DFT (r2SCAN) run on CoNiPt (P21/m) finished: cell volume per atom = 12 Å³/atom
r2SCAN+rVV10 run on rubidium holmium bromide RbHoBr4 (No. 15) finished: cell volume per atom = 44 Å³/atom
DFT (r2SCAN) run on thulium indium nitride Tm3InN (No. 221) finished: cell volume per atom = 21 Å³/atom [measured: volume = 20.87 Å³/atom (diffraction)]
DFT (r2SCAN) run on Ba3MgRh2O9 (P63/mmc) finished: cell volume per atom = 14 Å³/atom
DFT (r2SCAN) run on Ca2Rh4PdAs3 (P-4m2) finished: cell volume per atom = 18 Å³/atom
DFT (r2SCAN) run on rubidium protactinium uranium oxide Rb2Pa3UO12 (No. 166) finished: cell volume per atom = 20 Å³/atom
r2SCAN+U+rVV10 run on FeSeBr7 (No. 7) finished: cell volume per atom = 34 Å³/atom [measured: volume = 34.04 Å³/atom (diffraction)]
DFT (r2SCAN) run on Sr6ZnGa intermetallic (No. 139) finished: cell volume per atom = 42 Å³/atom